atomic O adsorbed on bare amorphous HfO2, surface concentration 0.84E14 cm-2 by RPBE-D3//r2SCAN+rVV10 (remark: not checked against measurements; one small patch, and a learned potential made the glass) → electronic adsorption energy ΔE_ads, exothermic negative -2.53 eV, adsorption energy with respect to 1/2 O2(g) 0.37 eV
wurtzite AlN with La on 25% of the cation sites, with the dopants filling adjacent basal planes in turn, stress-free, Al36La12N48 cell by DFT-PBEsol (remark: the same calculation in HSE06 missed its lab check) → calculated bandgap energy (counting any defect levels) 0.95 eV
gas-phase reaction Sn(NMe2)(OH)3 → Sn(OH)3 + NMe2 by a collision-limit estimate on r2SCAN-D4//PBE0-D3(BJ) (remark: not checked against measurements) → log10(k∞,max/s⁻¹) at 200 °C -3.9, log10(k∞,max/s⁻¹) at 300 °C 0.2, log10(k∞,max/s⁻¹) at 400 °C 3.0
α-cristobalite SiO2(101) with 4.9 single silanols per nm², band of the symmetric Ru-C stretch of CH bonded to two C and Ru (one mode per cell) at the reacting site after the step O-H* + Ru(EtCp)(dmpd) → O-Ru(EtCp)* + Hdmpd (dmpd = 2,4-dimethylpentadienyl), 1.6 nm² cell by DFT-PBEsol (remark: not checked against measurements; the product may have lower forms; less sure, as it couples to atoms that were held; rough, from few k-points) → infrared band strength per cell, summed over the two in-plane axes 9.2 km/mol
Si(111) with one H bonded to every outermost Si atom, etch step (*Si)SiCl3 → *SiCl + SiCl2(g) (SiCl2 leaving; once the site has reacted with 2 HCl), 1.15 nm^2 surface supercell by rev-vdW-DF2//r2SCAN+rVV10 (remark: not checked against measurements) → reaction energy to the adsorbed products, before desorption 1.16 eV
one Rh atom on free-standing monolayer 1H-MoTe2 with O in place of one Te of the upper face, where it lands from above, in a periodic sheet of 63 atoms by HSE06+rVV10 on r2SCAN+rVV10 geometries → HOMO energy relative to the vacuum level on the atom's side -5.09 eV, LUMO energy referenced to vacuum at the atom-bearing face -4.07 eV
elementary step CH3C(O)O* + O* → CH2C(O)O* + OH* on Ru(10-15) by RPBE//rev-vdW-DF2 (remark: the barrier may be too low, as DFT didn't follow the whole path) → E_act vs. separately adsorbed reactants 2.26 eV
melt-quenched amorphous InGaZnO4 (quench rate 270 K/ps), O atom (bonded to 2 In and 1 Zn; to 2 In, 1 Ga and 1 Zn without the defect; 2.49 Å from the defect) at an O vacancy holding one H (charge +1; as H on metal; the missing O was bonded to 1 In and 2 Ga; nearest metals Ga at 1.8 Å, Ga at 2.0 Å, In at 2.5 Å, In at 3.2 Å and Zn at 3.2 Å) by LAK on r2SCAN geometries (remark: such values missed their lab check; a learned potential made the glass; includes a lasting rearrangement of the glass) → ¹⁷O QCC (C_Q) 5.38 MHz
bare CoSi2(111), ending in a Si-Co-Si trilayer, surface Co atom (bonded to H and 7 Si; 0.6 Å below the adsorbate-free surface's top heavy atom) beside reacted HBr (split into Br (on Co and Si) and H (on Co)), coverage 0.91 per nm² by RPBE ΔSCF on r2SCAN+rVV10 geometries (remark: its lab check passed, but had no case like this; other products may be lower) → Co 2p3/2 core-level shift with respect to the substrate line -0.01 eV
the reaction W(CH3C(CH2)(CH3)N)((CH3)3CN)* → W((CH3)3CN)* + CH3C(CH2)(CH3)N* on Si-terminated tetragonal WSi2(112) by r2SCAN+rVV10//rev-vdW-DF2 (remark: the same calculation in rev-vdW-DF2 missed its lab check; the saddle has no imaginary mode on a rigid slab) → activation barrier relative to the adsorbed reactant 1.74 eV
one added water molecule (whole or as two hydroxyls) in amorphous Ga-Zn oxide (Ga:Zn = 1:5), at a site beside a void where it rests at charge 0 as two hydroxyls, with O bonded to Ga at 1.90 Å, Zn at 2.01 Å, Zn at 2.10 Å, and O bonded to Zn at 1.95 Å, Zn at 2.06 Å by hybrid DFT (HSE06) (remark: a learned potential made the glass; not checked against measurements, and a related check on crystals missed; one site in one model; includes a lasting rearrangement of the glass) → energy of the hydroxyl pair with respect to the undissociated molecule -0.53 eV
LiF(100) surface, reaction Li(py)* + F* → Li vacancy + LiF(py)(g) (py = pyridine) at a top Li atom (originally bonded to 5 F), 1.18 nm^2 surface supercell by r2SCAN+rVV10 (remark: not checked against measurements) → desorption energy of the etching product 3.72 eV
baddeleyite (ZrO2), Te_O defect, most stable geometry for each charge state by DFT (r2SCAN) (remark: not checked against measurements) → defect relaxation volume in charge state -1 at E_F = E_VBM 14.5 Å³, relaxation volume (charge state -1, electron reservoir at the CBM) 14.4 Å³
Cu_4/1T-SnS2 (monolayer), adsorbed without reacting with the surface by r2SCAN+rVV10 (remark: this method missed its lab check; rests on an intact structure that is metastable against reacting with the surface; the flat form isn't level) → energy of the heaped or upright form less the flat-lying form 0.16 eV
TaN in P-6m2, WC-type phase, under pure shear stress on (0001) along [2-1-10] by DFT-PBEsol (remark: the same calculation in r2SCAN missed its lab check; in r2SCAN an instability sets in before the peak) → ideal shear strength (ISS) taken as the first peak in true stress 39.6 GPa
gaseous Hf(vinyl)Cl3⁺, doublet, cation of: trichloro(vinyl)hafnium by ωB97X-D3(BJ) → distance from the hafnium centre to a ligand carbon atom 2.364 Å, distance from the hafnium centre to a ligand chlorine atom 2.281 Å, smallest angle between Hf–C and Hf–Cl bonds at the same Hf atom 103 °, maximum C–Hf–Cl valence angle 104 °, smallest Cl–Hf–Cl valence angle 114 °, widest Cl–Hf–Cl angle 115 °
amorphous InGaZnO_x (In/Ga/Zn molar ratio 2/3/1), In atom (neighbours O at 2.07, 2.08, 2.11, 2.20, 2.27 and 2.35 Å; nearest metal In at 3.03 Å; 3.05 Å from the defect) at interstitial H (charge +1; as a hydroxyl; nearest metals In at 2.7 Å, In at 2.8 Å, In at 2.9 Å, In at 2.9 Å and In at 3.0 Å) by DFT (r2SCAN) (remark: such values missed their lab check, which had only other elements; a learned potential made the glass) → ¹¹⁵In quadrupolar coupling constant C_Q 191 MHz, EFG asymmetry parameter η 0.37
amorphous Al2O3 with 7.2 OH/nm², reaction [C2H3O2]* + Mo(cht)(CO)3 → [C2H3O2]Mo(cht)(CO)2* + CO (Mo(cht)(CO)3 = tricarbonyl(cycloheptatriene)molybdenum) at a full inhibitor layer of acetic acid (bound by AcOH + OH* → C2H3O2* + H2O; 5.4 per nm²), simulation cell cross-section 1.11 nm² by ωB97M-V//r2SCAN+rVV10 (remark: not checked against measurements; one patch of a glass that a learned potential made; the reference layer relaxed to a lower form; the slab has a lower form) → reaction energy from the separated reactants to the adsorbed products 0.29 eV, ΔE_rxn (separated reactants → separated products) 0.55 eV
Ir(CH2CHCH2)(CO)3* dissociation to Ir(CH2CCH2)(CO)3* + H* at the (211) surface of iridium by RPBE//rev-vdW-DF2 (remark: this method puts whole depositions too far uphill) → reaction energy with each species adsorbed separately -1.16 eV
amorphous Ga-Zn mixed oxide with a molar Ga-to-Zn ratio of 1:2, Zn atom (bonded to 3 O; to 4 O without the defect; 2.36 Å from the defect) at an O vacancy (charge +2; the missing O was bonded to 1 Ga and 3 Zn; nearest metals Ga at 2.1 Å, Zn at 2.2 Å, Zn at 2.4 Å, Zn at 3.1 Å and Zn at 3.1 Å) by LAK on r2SCAN geometries (remark: such values missed their lab check; a learned potential made the glass) → electric quadrupole interaction constant C_Q(⁶⁷Zn) 53.2 MHz
GaF3(01-12) at its fivefold site, reaction Ga* + 3 F* + 2 HCl(g) → Ga vacancy + GaFCl2(g) + 2 HF(g) at a top Ga atom (originally bonded to 5 F), 2.01 nm² cell by RPBE//r2SCAN+rVV10 (remark: r2SCAN+rVV10 missed its lab check on which materials etch) → energy change of the overall reaction per etched atom 1.53 eV
β-Si3N4 in P63/m, interstitial Si, net spin 0 μB at charge +2 and 1 μB at charge +1 by DD-r2SCAN → (+2/+1) CTL above the VBM 2.70 eV, (+2/+1) CTL below the CBM 4.25 eV
substitutional defect La_Pt in an unsupported 1T-PtSe2 sheet one monolayer thick by dielectric-dependent range-separated hybrid r2SCAN → maximum stable charge state 1 e, q_min (stable charge states) -1 e
cubic ZnTe, W_Zn defect by DD-RSH-CAM → most positive stable charge state 2 e
gas-phase reaction cyclo[CHCHCHCHCHCHCHCH] → cyclo[CCHCHCHCHCHCHCH] + H by rev-vdW-DF2//PBE0-D3(BJ) → molar enthalpy of reaction at 298 K 379.4 kJ mol⁻¹
isolated neutral Al–Br atom pair, lowest-lying state found, central collision (b = 0), energy in the centre-of-mass frame by scalar-relativistic PBE0 (remark: not checked against measurements) → distance of closest approach at 1 eV 1.674 Å, distance of closest approach at 3 eV 1.612 Å, distance of closest approach at 10 eV 1.466 Å, distance of closest approach at 30 eV 1.254 Å, distance of closest approach at 100 eV 0.955 Å, distance of closest approach at 300 eV 0.709 Å
interstitial H at the Σ7 (321)[-111] symmetric tilt grain boundary in CsCl-type NiAl, one solute atom per 0.92 nm² by RPBE (remark: not checked against measurements) → E_seg,min (bulk interstitial reference in NiAl, negative = bound) -0.47 eV
gaseous Mo(NtBu)2H, name: bis(tert-butylimido)hydridomolybdenum by ωB97M-V//ωB97X-D3(BJ) → energy change of the cation on relaxation from the neutral geometry -0.50 eV
Pca2₁ ZrO2 with 3.12% Ba on cation sites, compensated by vacancies on 1.56% of O sites, lattice-matched to the polar phase's (001) plane under +1% biaxial strain, own minimum-energy orientation, cation disorder from a single Zr31BaO63 SQS by DFT (LDA) (remark: not checked against measurements) → energy referenced to the polar Pca21 film -5.3 meV per formula unit
gaseous CuCl(OH), name: chloro(hydroxo)copper by r2SCAN-D4//ωB97X-D3(BJ) (remark: not checked against measurements; the double hybrid and the other functionals disagree) → vertical electron affinity 2.91 eV, adiabatic electron affinity (EA_a) 2.96 eV, anion vertical electron detachment energy (VEDE) 3.14 eV
1T-Ta2CS2 by DFT (r2SCAN) (remark: without dispersion, so weakly bound layers or chains may lie too far apart) → a-axis lattice constant 3.285 Å, unit-cell parameter c 8.877 Å [experiment: a = 3.265, c = 8.537 Å (experimental cell quoted from ICSD 23790)]
ferroelectric Pca2_1 Hf0.5Zr0.5O2(111) film sandwiched between Ru(0001) electrodes under short-circuit conditions, 6 cation planes thick, ordered alloy, hcp Ru strained to fit the film, abrupt single-domain model, polarization counted from cubic fluorite, with 1/2 O added for each outermost cation at its top interface, polarized away from the top interface, planes counted from the interface that the polarization points away from by r2SCAN+rVV10 (remark: not checked against measurements) → polar cation–anion off-centring along the film normal in cation layer 1 0.17 Å, polar cation–anion off-centring along the film normal in cation layer 2 0.15 Å, polar cation–anion off-centring along the film normal in cation layer 3 0.16 Å, polar cation–anion off-centring along the film normal in cation layer 4 0.16 Å, polar cation–anion off-centring along the film normal in cation layer 5 0.16 Å, polar cation–anion off-centring along the film normal in cation layer 6 0.20 Å